Simulation summary

Ga2NiCe (space group Cmcm, orthorhombic)
functional: r2SCAN meta-GGA
cell volume per atom: 18.9 Å^3/atom

W3ScN6 (space group P63/mcm, hexagonal)
functional: r2SCAN meta-GGA
cell volume per atom: 11.9 Å^3/atom

Zr2TlBBr2 (space group P-3m1, trigonal)
functional: r2SCAN meta-GGA
cell volume per atom: 23.3 Å^3/atom

TiTeS (space group P3m1, trigonal)
functional: r2SCAN+D4
cell volume per atom: 24.2 Å^3/atom

Pt2CaGe2 (space group P4/nmm, tetragonal)
functional: r2SCAN+rVV10
cell volume per atom: 18.5 Å^3/atom

TiLi2TeO6 (space group P-31c, trigonal)
functional: r2SCAN meta-GGA
cell volume per atom: 11.0 Å^3/atom

HfSi2PoO8 (space group C2/m, monoclinic)
functional: r2SCAN meta-GGA
cell volume per atom: 13.0 Å^3/atom

PbRh3Sc2 (space group P4/mmm, tetragonal)
functional: r2SCAN+rVV10
cell volume per atom: 17.0 Å^3/atom

TaBiBr6 (space group P-6m2, hexagonal)
functional: optB86b-vdW
cell volume per atom: 44.8 Å^3/atom

InNiAsO6 (space group P-31c, trigonal)
functional: r2SCAN+rVV10
cell volume per atom: 10.2 Å^3/atom

BaNa3H5 (space group Cmcm, orthorhombic)
functional: r2SCAN meta-GGA
cell volume per atom: 15.9 Å^3/atom

TlSbO3 (space group R-3)
functional: rev-vdW-DF2
cell volume per atom: 18.1 Å^3/atom
observed: TlSbO3 (P6322): volume = 17.40 Å³/atom (diffraction)